According to PBEsol, PdCu2 in I4/mmm has a bulk resistivity at room temperature of 2.3 μΩ·cm. At the r2SCAN+rVV10 level, YLu3S8 in No. 1 shows a volume per atom of 21.7 Å³/atom. At the SOGGA level, Sc2FeCuCo4C2 in I4/mmm shows a mean density of states in a window of roughly ±0.4 eV centred on EF of 0.622 states/eV per atom, a shear modulus (VRH average) of 101.5 GPa, an E_VRH of 265.0 GPa, a max. Γ phonon freq. (computed cell) of 735.4 1/cm, a Hill-averaged Poisson ratio of 0.305 and an aggregate compressional wave velocity VP of 7.087 km s⁻¹. According to rigid-ion Morse (force field), NaCl-type SrO ([111] axis strained uniaxially by -2.4%) has a volume per atom of 16.9 Å³/atom. Experimentally, unstrained SrO (Fm-3m) has a volume of 17.18 Å³/atom (diffraction). According to PBEsol, 4H-SiC in No. 186 ([11-20] axis strained uniaxially by +1.6%) has a ΔE vs. the undeformed cell of 3.674 meV atom⁻¹ and a uniaxial stress σ (positive in tension) of 7.194 GPa. At the LDA level, HfTi3Ge2C6 in P3m1 (remark: doubtful: it includes the strain energy of another functional's geometry) shows a formation energy per atom of 0.12 eV atom⁻¹. At the DD-r2SCANH level, MgHg2ZnS4 in I-42m shows a computed energy band gap of 2.15 eV. According to HSE06, Cu2InGaSeTe3 in No. 1 (at p = 6 GPa) (remark: without LO-TO splitting) has a highest-frequency Γ mode without LO–TO splitting of 253 1/cm.